First-principles data

- C14 TiZn2 (P63/mmc): GGA-PBEsol unit-cell parameter a 4.982 Å, cell length c 8.021 Å, crystal density 6.881 g cm⁻³, average nearest-neighbor distance 2.586 Å, shortest bond length from Ti to its first coordination sphere 2.894 Å, longest Ti–X distance (X = first-shell neighbor) 3.068 Å; vs experiment: a = 5.064, c = 8.21 Å (MgZn2 type (C14), X-ray diffraction)
- hexagonal strontium titanium oxide SrTiO₃ (P6₃/mmc): r²SCAN calculated E_g (direct) 2.243 eV; vs experiment: SrTiO3 (cubic perovskite, Pm-3m): smallest direct gap = 3.75 eV (Γ-Γ)
- tetragonal NiZnPCl (I4̄m2), at 1.5 GPa: GGA-PBE unit-cell parameter a 4.603 Å, cell length c 12.65 Å, crystal density 4.720 g cm⁻³, average nearest-neighbor distance 2.346 Å, shortest bond length from Zn to its first coordination sphere 2.325 Å, longest Zn–X distance (X = first-shell neighbor) 2.723 Å
- hexagonal SiO₂ (P6₃22), -0.75% biaxial strain in the (11-20) plane: GGA-PBE harmonic mean of the directional hole effective masses 1.698 m₀, total energy per atom referenced to zero strain 1.003 meV/atom, avg. in-plane stress (+ = tension) -1.343 GPa
- TaTe4 (P4/mcc), -1.2% biaxial strain in the (001) plane: PET-MAD-S 1.6 (machine-learned potential) total energy per atom referenced to zero strain 2.266 meV/atom, avg. in-plane stress (+ = tension) -1.023 GPa
- beta′-ZnAg (Pm3̄m): r²SCAN B_0 109 GPa
- CdHgBe2S4 (P3m1), +1.5% uniaxial strain along [0001]: GGA-PBEsol volume 19 Å³/atom
- orthorhombic cesium copper chloride CsCu₂Cl₃ (Cmcm), +1.5% biaxial strain in the (001) plane: SevenNet-l3i5 (machine-learned potential) total energy per atom referenced to zero strain 0.526 meV/atom, avg. in-plane stress (+ = tension) 0.205 GPa
- orthorhombic thallium silver aluminum hydride Tl₄AgAlH₈ (Cmmm): GGA-PBE crystal density 6.189 g cm⁻³, average nearest-neighbor distance 1.991 Å, unit-cell parameter a 7.973 Å, cell parameter along the b axis 8.282 Å, cell length c 7.805 Å, average distance from the Al site to its 4 nearest neighbors 1.709 Å
- ordered TaWS₂Te₁.₅Se₀.₅, sheet: DFT-LDA (remark: doubtful) electron work function 5.8 eV
- monoclinic ordered PdGe₀.₂₅Si₀.₇₅ (Pm): MACE-MPA-0 (machine-learned potential) (remark: without LO-TO splitting) ω_max(Γ) 313 cm⁻¹
- 2H-CuInO2 (P63/mmc), -3.6% biaxial strain in the (0001) plane: PBE0 calculated bandgap energy 2.5 eV
- monoclinic ordered W₀.₅Mo₀.₅S₁.₅Se₀.₅ (Cm): r2SCAN+D3(BJ) volume 19 Å³/atom
- monoclinic RuMoSe₂Te₂ (P2/m), at 2 GPa: DFT-LDA electronic density of states near the Fermi level (within about 0.2 eV) 0.449 states/eV per atom
- D022 Al₃Mo: r²SCAN volume 15 Å³/atom; vs experiment: Al3Mo (Cm): volume = 15.11 Å³/atom (diffraction)
- orthorhombic vanadium tungsten niobium sulfide VW₂NbS₈ (Pmm2), -0.75% biaxial strain in the (010) plane: PBE+D3(BJ) net magnetization 0.0 μB/atom
- orthorhombic cesium gold lithium chloride CsAuLiCl₃ (Ama2): PET-MAD-S 1.6 (machine-learned potential) volume 29 Å³/atom
- PtNiGe2 (Pmc21), -1.6% biaxial strain in the (001) plane: GGA-PBE electronic density of states near the Fermi level (within about 0.2 eV) 0.285 states/eV per atom, total energy per atom referenced to zero strain 4.223 meV/atom, avg. in-plane stress (+ = tension) -2.635 GPa
- orthorhombic aluminum gallium nitride AlGa₂N₃ (Cmc2₁), +3.6% uniaxial strain along [010]: GGA-PBEsol lowest Γ-point phonon frequency excluding acoustic modes (imaginary reported as negative) 150.8 cm⁻¹, mean clamped-ion dielectric constant 5.420, orientationally averaged refractive index in the long-wavelength limit 2.328
- Mg2ZnO3 (P-3m1), +3% uniaxial strain along [0001]: GGA-PBE volume 10 Å³/atom
- orthorhombic ordered W₀.₅Mo₀.₅N (Amm2): GGA-PBE volume 10 Å³/atom
- trigonal ordered Sn₀.₅Ge₀.₅O₂ (P3̄m1): HSE calculated E_g (direct) 3.056 eV
- tetragonal rhenium molybdenum oxide ReMoO₆ (P4/mmm): PET-OMat-S (machine-learned potential) G_VRH 132.8 GPa, polycrystalline Young's modulus (Hill) 329.8 GPa, elastic constant C11 563.1 GPa, elastic constant C12 45.91 GPa, elastic constant C13 38.03 GPa, elastic constant C33 545.6 GPa
- B2 AlRu: GGA-PBEsol B_0 221 GPa; vs experiment: bulk modulus = 208 GPa (polycrystal, experimental column of Table 8)